Calculated properties

crystal	space group	system	theory	calculated bandgap [eV]	experiment
Zn₄Cd₄S₇Se	P3m1	with the lattice vectors of Mg₄Zn₄S₇Se	MN15	3.3	-
In2Al5As5Sb2	R3m	-	SCAN	0.7	-
CdHg2SSe2	Cmc21	-	TM	0.0	-
Al5N2P3	R3m	-	N12-SX	0.9	-
gallium phosphide (GaP)	-	-	DSH	2.3	band gap = 2.26 eV (cubic, 300 K)
SnCd₂SiP₄	I4̄	+1.2% equibiaxial strain in (110)	HISS+SOC	2.2	-
LaPd2GeSi	I4mm	on the lattice of LaCu2GeSi	r2SCAN	0.0	-
TaRhAuMn	I-4m2	-	HSE06	0.0	-
Sr2MnO3	Immm	+1% uniaxial strain along [010], other dimensions held	HSE06	0.0	-
GeSi₄	I4̄m2	-	r2SCAN	0.7	Si0.8Ge0.2 (alloy, amorphous): optical gap = 1.62 eV (film, hydrogenated (a-Si1-xGex:H), glow discharge)
magnesium zinc arsenide (Mg₂ZnAs₂)	P3m1	-	LDA	0.4	-
Hg2GeSiAs4	I-4	-	SOGGA	0.0	-
cubic ZnO₂	-	+1% equibiaxial strain in (110)	mTASK	3.8	ZnO2 (Pa-3): band gap = 4.6 eV (nanostructure, optical absorption)
GeCu2O4	C2/c	+1.2% uniaxial strain along [100]	HSE06	3.2	-
MnFe3Ni2Ge2	Fmmm	-	HSE06	0.0	-
tungsten cobalt germanide (WCoGe)	P6₃mc	with the lattice vectors of NbCoGe	HSE12s+SOC	0.0	-